Simulation summary

Q: What does PW91 give for Nb2CSi [#59] (12 GPa)?
A: The average DOS within approximately ±0.2 eV of the Fermi level is 0.527 states/eV per atom.

Q: What does optB88-vdW give for SrNbO3 [#127]?
A: The calculated VBM–CBM gap is 0.00 eV.

Q: What does HSEsol give for a sheet of Nb2HfMoS4Se4?
A: The EA is 5.70 eV.

Q: What does LDA give for Ca2ZrPbO6 [#123] (remark: without LO-TO splitting)?
A: The highest Γ-point phonon frequency is 838 1/cm.

Q: What does LAK give for HfZrO4 [#115] ((100) biaxial strain, ε = -3%)?
A: The atomic volume is 11.0 Å3/atom.

Task: estimate the PW91 result for Ba2AuSbS4 [#47].
Answer: average DOS within approximately ±0.2 eV of the Fermi level 0.234 states/eV per atom

Task: estimate the r2SCAN result for Y3InAlN5 [#8].
Answer: density ρ 5.942 g/cc, average nearest-neighbour interatomic distance 2.145 Å, unit cell dimension a 10.33 Å, unit-cell edge length b 4.774 Å, c lattice constant 7.194 Å and β (conventional cell) 131.1 °

Q: What does rev-vdW-DF2 give for WMoO4 [#164]?
A: The formation energy from the elements is -2.07 eV atom⁻¹.

Task: estimate the non-SCC DFTB (tight binding) result for moganite (SiO2).
Answer: atomic volume 12.5 Å3/atom
Measurements on it find a volume of 12.67 Å³/atom (298 K, diffraction).

Q: What does PBEsol give for a sheet of GaTe?
A: The wavenumber of the lowest-lying optical phonon at the Brillouin zone centre (negative if imaginary) is 43.85 1/cm.

Task: estimate the LDA result for Ga4AlP2As3 [#160] ((0001) biaxial strain, ε = +0.5%).
Answer: hole effective mass (harmonic mean over directions) 0.151 m_0, total energy per atom referenced to zero strain 0.560 meV/atom and mean in-plane stress σ∥ (positive = tensile) 0.922 GPa

Q: What does r2SCAN give for B2 MgAu (remark: without LO-TO splitting)?
A: The highest Γ-point phonon frequency is 200 1/cm.